Calculated properties

Task: estimate the GGA-PBEsol result for Mo2W4NbTa [P-4m2, tetragonal].
Answer: density of states within about 0.2 eV of the Fermi level 0.408 states/eV per atom

Q: What does GGA-PBEsol give for Ag2CoSb8 [P-1, triclinic]?
A: The density of states within about 0.4 eV of the Fermi level is 0.477 states/eV per atom.

Q: What does LDA give for Cs2NpCl6 [Fm-3m]?
A: The largest spin moment on one atom is 2.984 μB.

Task: estimate the GGA-PBEsol result for Ni3Pt4Cu [P4/mmm] (+3% uniaxial strain along [001], other dimensions held).
Answer: energy relative to the unstrained cell 10.08 meV/atom and uniaxial stress, positive in tension 8.179 GPa

Q: What does GGA-PBEsol give for Co4Y2Si3P [P4mm, tetragonal] (+2% uniaxial deformation along [110], cell otherwise fixed)?
A: The density of states within about 0.2 eV of the Fermi level is 0.638 states/eV per atom, the spin polarisation near the Fermi level is 15.50 %, the largest spin moment on one atom is 0.394 μB, the energy relative to the unstrained cell is 4.353 meV/atom and the uniaxial stress, positive in tension is 5.107 GPa.

Q: What does r²SCAN give for Hg2Cd3Se4Te [Imm2]?
A: The energy of formation is -0.5 eV/atom.

Q: What does r²SCAN give for W6Mo3Cr3C7N5 [P1]?
A: The volume is 10 Å³/atom.

Task: estimate the GGA-PBEsol result for FeCsI3 [P6_3/mmc, hexagonal] (NM calculation) (remark: doubtful: two programs disagree under PBEsol).
Answer: energy relative to the ferromagnetic start 588.2 meV per Fe atom

Task: estimate the TASK result for Ge6SSe4Te [Cm, monoclinic] (at 1.5 gigapascals).
Answer: calculated smallest direct gap 0.651 eV

Q: What does GGA-PBEsol give for CdCa3O4 [R-3m, rhombohedral]?
A: The calculated band gap is 2.5 eV.

Q: What does GGA-PBEsol give for tetragonal calcium titanate perovskite (biaxial ε∥ = -4.5%, (001) plane)?
A: The volume is 10 Å³/atom.
Experiment gives unstrained CaTiO3 (I4/mcm) a volume of 11.76 Å³/atom (298 K, diffraction).

Task: estimate the rev-vdW-DF2 result for POCl3 [Pmn21] (remark: without LO-TO splitting).
Answer: top optical phonon 1235 cm-1

Q: What does PBEsol+SOC give for V2CrCN2 [I4/mmm, tetragonal] (remark: not the ground state)?
A: The net moment is 0.2 μB/atom.

Task: estimate the GGA-PBEsol result for TiHf4SSe9 [P3m1, trigonal].
Answer: calculated band gap 0.2 eV

Task: estimate the MACE-MPA-0 (machine-learned potential) result for uranium dibismuthide (UBi2) [P4/nmm, tetragonal] (remark: not the ground state).
Answer: shear modulus (Hill average) 29.34 GPa, Young's modulus (Hill average) 76.28 GPa, elastic constant C11 102.1 GPa, elastic constant C12 70.35 GPa, elastic constant C13 29.14 GPa and elastic constant C33 113.2 GPa

Task: estimate the HSE result for Pd3Rh [C2/m, monoclinic].
Answer: density of states within about 0.2 eV of the Fermi level 1.141 states/eV per atom and mean Fermi velocity 3.155 10⁵ m/s

Q: What does r²SCAN give for InGaB2N4 [P1]?
A: The mean electron mass is 0.29 m_e.

Q: What does r2SCAN+D3(BJ) give for demicheleite-(Br) (bismuth sulfobromide)?
A: The lattice constant a is 8.235 Å, the lattice constant b is 4.060 Å, the lattice constant c is 9.856 Å, the density is 6.469 g/cm³, the mean distance to the nearest neighbour is 2.748 Å and the shortest distance from Bi to its first shell of neighbours is 2.606 Å.
In the lab, it shows a = 8.155, b = 4.064, c = 9.86 Å (powder X-ray diffraction, on the paper's own axes) and a density of 6.83 g/cm³ (298 K, X-ray).

Task: estimate the GGA-PBEsol result for RbHg2ScTe4 [I222].
Answer: bulk modulus 14 GPa

Q: What does GGA-PBEsol give for HgCdAg4Br8 [Amm2, orthorhombic]?
A: The energy of formation is -0.5 eV/atom.

Task: estimate the GGA-PBEsol result for SnCd4S5 [R-3m, rhombohedral].
Answer: volume 20 Å³/atom

Q: What does vdW-DF3-opt1 give for HgS [P63/mmc]?
A: The density of states within about 0.2 eV of the Fermi level is 0.275 states/eV per atom, the mean Fermi velocity is 4.183 10⁵ m/s and the energy relative to the P3221 structure is 206.2 meV/atom.

Task: estimate the HLE16 result for GeTe2 [I-42d].
Answer: calculated smallest direct gap 0.749 eV

Task: estimate the r²SCAN result for BaGe7P12 [R-3, rhombohedral].
Answer: mean electron mass 0.60 m_e